## CdGaSbSe (R3m)
vdW-DF3-opt2 results
calculated HOMO-LUMO gap: 0.000 eV

## Ti4TaAl5 (P4/mmm)
PBEsol results
bulk elastic modulus: 129 GPa

## CrIn$_2$TeO$_8$ (Cmmm, #65)
MACE-MPA-0 (machine-learned potential) results
VRH shear modulus G: 65.37 GPa
E$_{VRH}$: 171.3 GPa
polycrystalline Poisson's ratio ν (Hill average): 0.310
longitudinal sound velocity v$_l$ (polycrystalline): 6.259 km s⁻¹
aggregate shear-wave velocity V$_S$: 3.281 km s⁻¹
Debye temperature from elastic constants: 474.1 K

## KF (Pm$\bar{3}$m, #221), Cl-on-F substitution (Cl$_{F}$), 1 out of 16
HSE06 results
calculated maximum bandgap in the neighbourhood of the Fermi energy: 7.934 eV
calculated HOMO-LUMO gap: 7.934 eV
experiment: undoped KF (rock-salt, Fm-3m): band gap 11.0 eV (approximate)

## alpha-InCuSe$_2$, Be-on-Cu substitution (Be$_{Cu}$), doped with 10% beryllium
LDA results
calculated HOMO-LUMO gap: 0.000 eV

## IrTaSi (Pnma, #62)
HSE06 results
DOS near E$_F$ (about ±0.4 eV): 0.179 states/eV per atom

## half-Heusler BiCoZr
PBEsol results
VRH shear modulus G: 69.72 GPa
E$_{VRH}$: 178.2 GPa
C$_{11}$: 261.2 GPa
C$_{12}$: 70.17 GPa
C$_{44}$: 56.37 GPa
polycrystalline Poisson's ratio ν (Hill average): 0.278
experiment: Poisson's ratio 0.278 (polycrystal, 295 K, ultrasonic speeds of sound)

## PdRhAs (10$\bar{1}$0) surface (P$\bar{6}$2m, #189), slab thickness = 5.6 Å
MACE-MPA-0 (machine-learned potential) results
specific surface energy: 1.2 J/m²

## SnCu$_3$Pt$_4$ (I4/mmm, #139)
r2SCAN results
a: 4.030 Å
unit-cell parameter c: 14.20 Å

## TiNb$_2$Ta$_3$C$_6$ (P1, #1), neutral antisite Ti on the Nb sublattice (Ti$_{Nb}$) (site 1 of 2), 24-site supercell
PBEsol results
remark: doubtful: it relaxed to a cell whose proportions differ from the given one's by over 8%
DOS near E$_F$ (about ±0.4 eV): 0.327 states/eV per atom

## InSb-IV (Cmcm, #63), Se-on-Sb substitution (Se$_{Sb}$) (6-fold site), 1 out of 12
r2SCAN results
remark: doubtful: this method may have relaxed the cell to another structure than the given one
DOS near E$_F$ (about ±0.4 eV): 0.384 states/eV per atom

## Ga$_3$Sr$_2$ (Fdd2, #43), Ge-on-Ga substitution (Ge$_{Ga}$) (10-fold site), 1 out of 18
r2SCAN results
a: 10.51 Å
lattice parameter b: 15.74 Å
unit-cell parameter c: 6.321 Å
mean dopant–neighbour distance over the 10 closest atoms: 3.136 Å
volume change per atom: -0.227 %

## PtSn$_3$S$_5$Se$_3$ (Pm, #6), N-on-S substitution (N$_{S}$) (site 1 of 5), 1 out of 10
r2SCAN+D3(BJ)-ATM results
total spin magnetic moment of the cell: 1 Bohr magnetons
maximum local spin moment: 0.763 Bohr magnetons

## Zn$_2$PdMg$_5$ (Fmmm, #69)
HISS results
DOS near E$_F$ (about ±0.4 eV): 0.254 states/eV per atom

## ordered GeSe$_{0.5}$Te$_{0.5}$ (R3m, #160)
PBEsol results
remark: without LO-TO splitting
top zone-centre optical mode: 186 1/cm

## CrTiHf$_3$N$_4$ (Cm, #8)
SevenNet-l3i5 (machine-learned potential) results
VRH shear modulus G: 89.45 GPa
E$_{VRH}$: 231.4 GPa
maximum zone-centre vibrational frequency of the computational cell: 565.3 1/cm
mixing energy relative to Ti$_4$CrN$_4$ and Hf$_4$CrN$_4$ in the I4/m structure: 4.460 meV per atom
polycrystalline Poisson's ratio ν (Hill average): 0.293
longitudinal sound velocity v$_l$ (polycrystalline): 5.335 km s⁻¹

## InSeO3F (P-1), (001) surface, 13.0 Å film
r2SCAN results
valence band maximum below the vacuum level: 7.3 eV

## Sn$_3$Au$_2$In$_2$ (I4mm, #107), Ag-on-In substitution (Ag$_{In}$) (12-fold site), 1 out of 10
optB88-vdW results
remark: doubtful: it includes the strain energy of another functional's geometry
substitutional energy: 0.4 eV

## TaHf$_4$Se$_5$Te$_5$ (P3m1, #156)
rev-vdW-DF2 results
remark: doubtful: the cell's symmetry or starting geometry may have kept it from a lower structure
DOS near E$_F$ (about ±0.4 eV): 0.313 states/eV per atom

## Ga$_2$AgLa$_8$ (010) surface (C2/m, #12), slab thickness = 7.7 Å
vdW-DF2 results
electron work function: 2.5 eV

## AlIr$_2$HfSr (I$\bar{4}$m2, #119), neutral missing Sr atom (v$_{Sr}$), 25-site supercell
HSE06 results
DOS near E$_F$ (about ±0.4 eV): 0.396 states/eV per atom

## Zn$_2$BeSTe$_2$ (10$\bar{1}$0) surface (P6$_3$mc, #186), slab thickness = 3.5 Å
r2SCAN results
electron affinity χ: 3.0 eV

## ZnLa$_2$N$_2$ (I4/mmm, #139), Al-on-Zn substitution (Al$_{Zn}$), 1 out of 5
PBEsol results
DOS near E$_F$ (about ±0.4 eV): 0.294 states/eV per atom

## CsAgS3 (C2/c)
LDA results
V/N: 25 Å³/atom

## Zn$_3$Ir$_2$NiLa$_3$ (P$\bar{6}$2m, #189)
r2SCAN results
D$_{calc}$: 9.499 g/cm3
average nearest-neighbor distance: 2.781 Å
a: 7.329 Å
unit-cell parameter c: 3.968 Å
average distance d$_{avg}$ from Ir to the 6 nearest atoms: 2.949 Å
average distance d$_{avg}$ from Ni to the 6 nearest atoms: 2.567 Å

## Cu$_3$O (P$\bar{3}$1m, #162)
HSEsol results
DOS near E$_F$ (about ±0.4 eV): 0.086 states/eV per atom

## AuBa$_3$ (R$\bar{3}$m, #166)
LDA results
E$_{form}$: -0.2 eV/atom

## Be6NiZn (R-3m), (11-20) surface, 9.2 Å film
PBEsol results
electron work function: 5.1 eV

## Cd2OS (Cm), neutral S vacancy (site 1 of 2), 32-atom cell
RS-DDH results
calculated maximum bandgap in the neighbourhood of the Fermi energy: 1.899 eV
calculated HOMO-LUMO gap: 1.899 eV

## La4Te2SeS (P2/m), I substituting for Se, 1 in 4
HISS results
remark: doubtful: the average over energy may be far from the value at the Fermi level itself, and can even change the other way
DOS near E$_F$ (about ±0.4 eV): 0.393 states/eV per atom

## B$_2$AsP (P$\bar{4}$m2, #115)
GW (G0W0 from PBE) results
calculated VBM–CBM gap: 1.8 eV

## InPt$_3$La$_2$Si$_4$ (P$\bar{4}$m2, #115), neutral antisite Pt on the Si sublattice (Pt$_{Si}$) (site 2 of 3), 30-site supercell
PBEsol results
DOS near E$_F$ (about ±0.4 eV): 0.344 states/eV per atom